Simulation summary

According to SevenNet-l3i5 (machine-learned potential), tetragonal Ru₅Mo₃ (P4/mmm) (remark: doubtful: the cell is unstable against strain in DFT) has a shear modulus (VRH average) of 75.45 GPa, an E_VRH of 208.0 GPa, an elastic constant C11 of 322.9 GPa, an elastic constant C12 of 272.7 GPa, an elastic constant C13 of 256.9 GPa and an elastic constant C33 of 351.5 GPa. According to r2SCAN+rVV10, Ag4SeF2 (I4/mmm) (on the lattice of Ag4SF2) has a calculated direct band gap of 2.448 eV. According to MGGAC, rhombohedral InAl₆As₃Sb₄ (R3m) (on the lattice of InGa6As3Sb4) has a calculated direct band gap of 1.087 eV. At the AM05+SOC level, cubic Ti₃Si (Fm3̄m) shows a magnetic moment of 0.33 μB/atom. According to rVV10, monoclinic C₂H₆Cd (P2₁/c) (at 6 GPa) has a softest optical mode frequency at q = 0 (negative if unstable) of 38.96 cm⁻¹. According to HSE, orthorhombic V₂MoO₈ (Cmm2) (+1% biaxial strain in the (010) plane) has a calculated direct band gap of 2.568 eV. At the GGA-PBEsol level, PtGe (P63/mmc) shows a power reflection coefficient at 589 nm of 62.35 %, a refractive index at 589 nm of 2.239 and an imaginary part of the refractive index at 193 nm of 2.274. At the r²SCAN level, rhombohedral Nb₆Fe₇ (R3̄m) (at 2 GPa) shows a magnetic moment of 0.91 μB/atom. According to SCAN+rVV10, Ga6AlN3Sb4 (R3m) has a density of states within about 0.4 eV of the Fermi energy of 0.201 states/eV per atom. At the r²SCAN level, trigonal Co₂BiCu₂In (P3m1) shows a density of states within about 0.2 eV of the Fermi energy of 0.529 states/eV per atom, a spin polarization near EF of -35.96 % and a largest atomic spin magnetic moment of 1.594 μB. According to GGA-PBEsol, monoclinic HfRu₃Si₄ (Pm) has a V/N of 14.9 Å³ per atom. At the HSE12s level, tetragonal Ga₄SnSb₂Se (I4̄2m) shows a calculated direct band gap of 0.671 eV and a hole effective mass mh* harmonically averaged over directions of 0.109 m0. According to DFT-LDA, hexagonal CrCo₇ (P6̄m2) (remark: doubtful; without LO-TO splitting) has an ω_max(Γ) of 327 cm⁻¹. At the WC level, trigonal Na₂MnF₆ (P3̄1m) (spins ferromagnetic) shows a largest atomic spin magnetic moment of 2.677 μB. At the PET-OMat-S (machine-learned potential) level, monoclinic NaNi₂In₂ (C2/m) shows a softest optical mode frequency at q = 0 (negative if unstable) of 99.19 cm⁻¹. Measurements on unstrained WO3 (P21/c) find a smallest direct gap of 3.5 eV (direct optical gap, photoelectrochemical). According to mBJ, tetragonal WO₃ (P4̄2₁m) (+4.5% shear strain between [110] and [001]) has a calculated direct band gap of 2.309 eV. Experimentally, unstrained GaAs (sphalerite, F-43m) has a band gap of 1.42 eV (298 K). According to HISS, SC16 GaAs (Pa-3) (-1% uniaxial strain along [110]) has a calculated direct band gap of 0.304 eV, an E_strain of 1.077 meV/atom and a tension-positive uniaxial stress of -1.599 GPa. Measurements on MoN (P63mc) find a bulk modulus of 345 GPa (powder, synchrotron X-ray diffraction in a diamond anvil cell). According to r²SCAN, NbO-type MoN has a B0 of 333 GPa. At the DFT-LDA level, cubic NbRhCu₄ (F4̄3m) shows a density of states within about 0.2 eV of the Fermi energy of 0.330 states/eV per atom. According to PBEsol+DMFT, cubic Sr₂FeZnO₆ (Fm3̄m) has a largest lasting magnetic moment of any d shell in the paramagnetic regime of 2.888 μB and a largest instantaneous d-electron local moment of 3.155 μB. At the GGA-PBEsol level, orthorhombic Al₄Ru₂CoCu (Amm2) (on the lattice of Ti4Ru2CoCu) shows a magnetic moment of 0.02 μB/atom. In the lab, unstrained ZnO (P63mc) shows a band gap of 3.37 eV (300 K). In the lab, unstrained ZnO (wurtzite, P63mc) shows a hole mass of 0.59 m_e. At the HSE level, ZnO (+1.2% biaxial strain in the (10-10) plane) shows a calculated direct band gap of 2.401 eV, a hole effective mass mh* harmonically averaged over directions of 0.756 m0, an E_strain of 1.979 meV/atom and a mean in-plane stress (negative in compression) of 2.402 GPa. At the r2SCAN+D3(BJ)+SOC level, monoclinic C₃H₃BrN₂S₃ (P2₁/m) shows a calculated VBM–CBM gap of 1.66 eV. At the r²SCAN level, tetragonal Cu₃FeS₄ (I4̄2m) shows an E_f of -0.42 eV/atom.